Calculated properties

When a (101̄0)-oriented surface of w-BN [P6₃mc] (13.2 Å film) is calculated with PBEsol, the electron affinity is 2.72 eV. Measurements on BN (cubic, F-43m) find an electron affinity of -0.3 eV. When a (112̄0)-oriented surface of B₂NP [R3m] (8.7 Å film) is calculated with WC, the ionization energy is 4.87 eV. We ran HSE06@PBE on PbCdSe₂ [Pmn2₁] and found that its calculated smallest direct gap is 1.491 eV. We ran PBE on TaV [Cmmm] and found that its density of states within about 0.2 eV of the Fermi level is 1.721 states/eV per atom and its mean Fermi velocity is 3.932 10⁵ m/s. When neutral titanium on the zirconium site (Ti_Zr) in ZrTiO₄ [Pnc2] (24-atom cell, from the pure elements) is calculated with LAK (remark: doubtful: it includes the strain energy of another functional's geometry), the formation energy is 1.40 eV. We ran GFN1-xTB (tight binding) on TaMo₃S₆Se₂ [Pm] and found that its density of states within about 0.4 eV of the Fermi level is 0.303 states/eV per atom. When a two-dimensional crystal of ZrMo₂O₈ [P3̄m1] (2 layers) is calculated with HSE06@PBE, the ionization energy is 10.00 eV. We ran PBEsol on a neutral Al vacancy (next to 3 Cd and 1 Pt) in NiPtCd2Al8 [P2/m] (24-atom cell) and found that its mean outward shift of the defect site's first shell of neighbours is -0.448 Å and its largest shift of a host atom is 1.988 Å. We ran SevenNet-0+D3(BJ) (machine-learned potential) on neutral interstitial cadmium (Cdᵢ) in Cd₃S₂Se [P3m1] (36-atom cell, from the pure elements) and found that its formation energy is 1.09 eV. We ran PBEsol on the (110) surface of zinc-blende GaP [F-43m] (3.8 Å film) and found that its surface energy is 0.70 J/m². Experimentally, it has a surface energy of 1.9 J/m² (zinc-blende, (110) face). We ran PBE+D3(BJ) on InVP₂I₂ [P6̄m2] and found that its density of states within about 0.4 eV of the Fermi level is 0.506 states/eV per atom. When neutral germanium on the silicon site (Ge_Si) (site 2 of 3) in GeSi₇ [R3] (32-atom cell) is calculated with PBEsol, the density of states within about 0.4 eV of the Fermi level is 0.138 states/eV per atom. We ran optB88-vdW on a (010)-oriented surface of TiTaAl₄ [Amm2] (7.7 Å film) (remark: doubtful: it includes the strain energy of another functional's geometry) and found that its surface energy is 1.79 J/m². We ran PBE on the (110) surface of CsRbFCl [P4mm] (9.5 Å film) and found that its mean distance to the nearest neighbour is 2.867 Å, its distance between the film's outermost nuclei is 6.589 Å and its shortest distance between two atoms is 2.631 Å. We ran PBEsol on neutral aluminum on the gallium site (Al_Ga) (site 3 of 4) in Ga₂AlP₃ [P3m1] (48-atom cell) and found that its mean outward shift of the defect site's first shell of neighbours is 0.004 Å and its largest shift of a host atom is 0.008 Å. We ran PBE on the (010) surface of CoFe [Cmmm] (8.0 Å film) and found that its work function is 4.03 eV. We ran PBEsol on a (101)-oriented slab of CoSn₂ (about 8 Å thick, with Sc for the outermost Sn) and found that its mean distance to the nearest neighbour is 2.554 Å, its height between the outermost atoms is 6.385 Å and its distance from a replaced site to the nearest atom of the rest of the film is 2.551 Å. When a two-dimensional crystal of β-GaS [P6₃/mmc] (4 layers) is calculated with HSE06@PBE, the ionization energy is 6.18 eV. When GaS (P63/mmc) is measured, the ionisation energy is 6.5 eV (ultraviolet photoemission in ultrahigh vacuum). We ran PBE on the (100) surface of NaMnP [P4/nmm] (5.6 Å film) and found that its surface energy is 0.94 J/m². We ran PBEsol+D3(BJ) on NaBiSeS [I4₁md] (remark: doubtful: it includes the strain energy of another functional's geometry) and found that its energy of mixing from NaBiS2 and NaBiSe2 in the I41/amd structure is 9.810 meV/atom. When the (001) surface of Ti2N [I41/amd] (10.9 Å film) is calculated with LDA, the surface energy is 2.33 J/m². When a two-dimensional crystal of α-SnSe (2 layers) is calculated with HSE06@PBE, the calculated band gap is 1.32 eV. In experiments on SnSe (alpha phase, Pnma), the band gap is 1.4 eV (few layers, film, 6 layers, 4.2 K, scanning tunneling spectroscopy). When a (010)-oriented surface of TiNiAl₄ [Amm2] (5.9 Å film) is calculated with rSCAN, the density of states within about 0.2 eV of the Fermi level is 0.642 states/eV per atom. When a sheet of WO2 [P63/mmc] (3 layers) is calculated with PBE0@PBE, the ionization energy is 6.86 eV. We ran PBEsol on a (110) film of Ra (about 11 Å thick, with Hf for the outermost Ra) and found that its work function is 3.57 eV. When a neutral Ga vacancy (next to 1 Ga and 3 S) in a sheet of Ga2SeS (36-atom cell) is calculated with HSE06+D3(BJ) (remark: doubtful), the electron affinity is 6.16 eV. We ran PBE on a (0001)-oriented surface of Na3As-type Na₃Sb (4.7 Å film) and found that its ionization energy is 2.80 eV. Experiment gives Na3Sb (P63/mmc) an ionisation energy of 3.1 eV (film, effective photoemission threshold of photocathode). When a (101)-oriented surface of Na₂Au [I4/mcm] (8.7 Å film) is calculated with r²SCAN+SOC, the work function is 2.73 eV. When CoNiGeSi [P2₁] is calculated with PET-OMat-S (machine-learned potential), the formation energy is -0.33 eV per atom. We ran r2SCAN on a neutral C vacancy in Si5C3 [P-43m] (32-atom cell) and found that its calculated widest gap near the Fermi level is 0.236 eV and its calculated gap between filled and empty levels is 0.236 eV. We ran PBEsol+D3(BJ) on the (11-20) surface of Ga2NAs [P3m1] (3.6 Å film) and found that its calculated band gap is 2.11 eV. We ran PET-OMat-S (machine-learned potential) on In₃GaSb₄ [Pm] and found that its volume is 34.9 Å³ per atom.